Calculated properties

Formula; Symmetry; System; Method; Remark; Calculated Eg [eV]; observed
ScTaCo2Bi2 intermetallic; Pmn21; (1 1 0) surface plane, slab thickness = 7.7 Å; HSE06 hybrid DFT; -; 0.6; -
TiPdIn intermetallic; P-62m; -; HSE06 hybrid DFT; -; 0.0; -
MgZr3 intermetallic; Fmmm; -; LDA (VWN); -; 0.0; -
Hf5MnFe4 intermetallic; P4/mmm; (1 1 0) surface plane, slab thickness = 8.8 Å; HSE06 hybrid DFT; -; 0.0; -
Au3Zn; P-6m2; (11-20) surface, 4.4 Å film; HSE06 hybrid DFT; -; 0.0; -
Zr2IrNiGe4 (zirconium iridium nickel germanide); Pm; -; DFT-LDA; -; 0.0; -
MnCoO4 (manganese cobalt oxide); C2/m; 2D sheet, 3-layer slab; rVV10; doubtful; 0.0; -
Ta5Cu intermetallic; C2/m; (1 1 0) surface plane, slab thickness = 9.6 Å; HSE06 hybrid DFT; -; 0.0; -
HfTiCu; P4/nmm; -; HSE06 hybrid DFT; -; 0.0; -
SrSnF6 (strontium tin fluoride); P312; -; RS-DDH; -; 11.2; -
RbHS; P21/m; -; HSE12s; -; 4.2; -
BeSiSb2; I-42d; -; HSE06 hybrid DFT; -; 1.0; -
YZn2Al2 intermetallic; Fmmm; -; HSE06 hybrid DFT; -; 0.0; -
TaRu3Ge2 (tantalum ruthenium germanide); P4/mmm; -; DFT (PBEsol); -; 0.0; -
Rb2KAt3; P-3m1; -; HSE06 hybrid DFT; -; 3.8; -
Sc5CN4; I4/m; (0 0 1) surface plane, slab thickness = 9.0 Å; r2SCAN meta-GGA; -; 0.0; -
Mg3Hf2 intermetallic; R-3m; (11-20) surface plane, slab thickness = 6.3 Å; HSE06 hybrid DFT; -; 0.0; -
PtAs; P63/mmc; (10-10) surface, 10.1 Å film; HSE06 hybrid DFT; -; 0.0; -
FeCoPt2 intermetallic; I4/mmm; (1 0 0) surface plane, slab thickness = 5.7 Å; DFT (PBEsol); -; 0.0; -
ZnV2O6; Amm2; (110) surface, 7.4 Å film; HSE06 hybrid DFT; -; 3.7; bulk ZnV2O6 (C2/m): band gap = 2.09 eV (powder, diffuse reflectance)
Rh2Co5 intermetallic; R-3m; (11-20) surface plane, slab thickness = 6.4 Å; r2SCAN meta-GGA; -; 0.0; -
CsCaMnCl6 (cesium calcium manganese chloride); C2; (1 0 0) surface plane, slab thickness = 10.4 Å; HSE06 hybrid DFT; -; 2.0; -
MgAg2GeO4; I-4; (1 0 0) surface plane, slab thickness = 5.0 Å; HSE06 hybrid DFT; -; 2.5; -
AgC4N3; Ima2; sheet, 1 layer; HSE06+D3(BJ); -; 4.7; -
ordered W2.5Mo0.5Al; P-4m2; -; HSE06 hybrid DFT; -; 0.0; -
AgCuGeSe3; Cc; (0 1 0) surface plane, slab thickness = 12.1 Å; HISS; -; 1.2; -
rhombohedral CaC6; -; (10-10) surface plane, slab thickness = 6.2 Å; HSE06 hybrid DFT; -; 0.0; bulk CaC6 (R-3m): band gap = 0 eV (a metal, no gap)
WSeS (tungsten sulfide selenide); C2/m; -; HSE06+D3(BJ); -; 1.5; WSeS (P3m1): optical gap = 1.89 eV (film, 1 layer, 4 K, reflectance contrast and photoluminescence)
Nb2CrRu intermetallic; P4/mmm; (1 1 0) surface plane, slab thickness = 4.4 Å; mBEEF; -; 0.0; -
In4AsNSb2; Pm; -; HSE06 hybrid DFT; -; 0.0; -
Au2CuSn3 intermetallic; C2/m; (1 0 0) surface plane, slab thickness = 13.0 Å; HSE06 hybrid DFT; -; 0.0; -
Zn2Ga2Al3 intermetallic; C2/m; (1 0 0) surface plane, slab thickness = 22.8 Å; BLYP; -; 0.0; -